First-principles data

* MgMn4Se2Te3 [I-4m2, No. 119], spins alternating (110) planes: r2SCAN cell volume per atom 29.1 Å^3/atom
* Sr2IrO4 [P2/m]: r2SCAN electronic density of states near the Fermi level (within about 0.2 eV) 0.213 states/eV per atom, spin polarization around the Fermi energy -98.00 %, Hill-averaged shear modulus G_H 44.21 GPa, Young's modulus (Voigt–Reuss–Hill average) 113.6 GPa, largest local spin magnetic moment μ_spin 0.488 Bohr magnetons, Poisson's ratio (Voigt–Reuss–Hill average) 0.285 [observed: Sr2IrO4 (I41/acd): ordered moment 0.3 μB (for Ir)]
* Cs3BiO4 [Imm2, No. 44]: HSE06+BSE E_b (lowest direct exciton) 2.135 eV, excitation energy of the lowest-lying bright excitonic state 2.133 eV
* Ni2Cu4Al [R3m, No. 160]: EAM (force field) (remark: without LO-TO splitting) highest Γ-point phonon frequency 293 cm⁻¹
* Mn4PdPt [Amm2]: MACE-MPA-0 (machine-learned potential) (remark: without LO-TO splitting) highest Γ-point phonon frequency 210 cm⁻¹
* CdMnSSe [Pmm2]: SevenNet-l3i5 (machine-learned potential) cell volume per atom 26.0 Å^3/atom
* Ni7CuN2 [P4/mmm, No. 123]: HSE06 largest local spin magnetic moment μ_spin 1.035 Bohr magnetons
* ZrV2C2 [Immm, No. 71]: r2SCAN-L electronic density of states near the Fermi level (within about 0.2 eV) 0.391 states/eV per atom
* V8Ag [I4/mmm, No. 139]: PET-MAD-S 1.6 (machine-learned potential) compression modulus 155 GPa
* Cu2Ag7 [P-31m], at 6 GPa: HSE03 computed band gap 0.00 eV
* CoFe3Ni4 [P4/mmm, No. 123], +4.5% shear strain between [100] and [001]: EAM (force field) energy relative to the unstrained structure 7.536 meV per atom, shearing stress 4.761 GPa
* CaLaLiIn [P-43m]: HSE06 electronic density of states near the Fermi level (within about 0.4 eV) 0.607 states/eV per atom
* WNbTe4 [Cmm2]: HSE06 (remark: doubtful: it includes the strain energy of another functional's geometry) E_form -0.33 eV per atom
* CsNa2VO4 [I-42m, No. 121]: DD-r2SCANH computed band gap 7.12 eV
* UPd2Al3 [P6/mmm, No. 191]: r2SCAN (remark: not the ground state) cell volume per atom 17.7 Å^3/atom
* ZnS (zinc sulfide) [P3m1, No. 156]: PBEsol cell volume per atom 19.2 Å^3/atom [observed: ZnS (8-layer polytype, P63mc): volume 19.71 Å³/atom (diffraction)]
* CaReSb2 [P4/nmm, No. 129]: r2SCAN electronic density of states near the Fermi level (within about 0.2 eV) 0.577 states/eV per atom
* Mg3TeSe2 [Immm, No. 71]: r2SCAN direction-averaged hole mass m_h (harmonic mean) 0.489 m0
* TiCoGe [P-62m, No. 189]: SevenNet-0 (machine-learned potential) cell volume per atom 13.8 Å^3/atom
* AlGaNb2O8 [Cm]: HSE06 computed band gap 5.03 eV
* TiMo5 [P-3m1, No. 164]: LDA (VWN) electronic density of states near the Fermi level (within about 0.2 eV) 0.538 states/eV per atom
* InGa2Al2P5 [C222]: SevenNet-l3i5 (machine-learned potential) Hill-averaged shear modulus G_H 38.32 GPa, Young's modulus (Voigt–Reuss–Hill average) 97.51 GPa, frequency of the highest optical mode at Γ in the computed cell 423.3 cm⁻¹, energy difference ΔE with respect to the I-4m2 ordered configuration -8.223 meV per atom, Poisson's ratio (Voigt–Reuss–Hill average) 0.272, theoretical Vickers hardness (H_v, empirical model) 5.786 GPa
* Pd4NiCuSn2 [Pmmm]: HSE06 E_form -0.49 eV per atom
* SbCl5 [P63/mmc], at 0.5 GPa: HSE06+D3 change in cell volume -6.580 %